First-principles data

compound; space group; functional; remark; ΔEf [eV/atom]; experiment
Al₆MoO₁₂; R3̄; BLYP; doubtful: it includes the strain energy of another functional's geometry; -2.83; -
lithium aluminate (LiAlO₂); I4̄2d; RPA@r2SCAN; -; -3.01; LiAlO2 (P41212): formation enthalpy = -1190 kJ/mol (298 K, Kubaschewski's thermochemical tables)
TiWS₃Se; R3m; rVV10; -; -0.98; -
CoCuAl; I4mm; LDA; doubtful: it includes the strain energy of another functional's geometry; -0.24; -
HfNiSi₂; Pmn2₁; optB86b-vdW; doubtful: it includes the strain energy of another functional's geometry; -0.56; -
Sr2SnF8; C2/m; LDA; doubtful: it includes the strain energy of another functional's geometry; -3.50; -
RbNaSc2S4; P-6m2; TM; -; -1.85; -
Ti₂WSi₃C₆; P3m1; PET-OMat-S (machine-learned potential); -; -0.01; -
PtZrSnSe₆; P3̄1c; PET-MAD-S 1.6 (machine-learned potential); doubtful: it includes the strain energy of another functional's geometry; -0.75; -
Sc₂Sn; P4/nmm; HSE06; doubtful: it includes the strain energy of another functional's geometry; -0.69; -
ordered Sc₀.₆₂₅Ga₀.₃₇₅N; C222; GGA-PBEsol; -; -1.31; -
Mg₂Ga₂Te₂Se₃; P3̄m1; SevenNet-l3i5+D3(BJ) (machine-learned potential); -; -0.68; -
IrRh₇; Fm3̄m; LDA+SOC; doubtful: it includes the strain energy of another functional's geometry; 0.00; -
Hf₅TaAlC₃; P3m1; GGA-PBEsol; -; -0.54; -
Mg₂Nb₂O₇; C2/m; HSE06; -; -2.86; -
La₃SnC₂; I4/mmm; SCAN; doubtful: it includes the strain energy of another functional's geometry; -0.25; -
Ca₂Ir₄ZnPb₃; P4̄m2; GGA-PBEsol; -; -0.03; -
SbSeO; I4/mmm; HSE06; doubtful: it includes the strain energy of another functional's geometry; -0.57; -
YRu3B2; P6/mmm; GGA-PBEsol; -; -0.48; -
La₃PtPd₈; R3̄m; r²SCAN; -; -0.81; -
Co₃Ni; Pmmn; HSE06; doubtful: it includes the strain energy of another functional's geometry; -0.01; -
C₂H₆Hg; P2₁/c; r2SCAN+D3(BJ); -; -0.06; -
CaSnO₂; Pmmn; rev-vdW-DF2; -; -2.23; -
Pt₂AgAuGa₄; Pm; HSE06; -; -0.48; -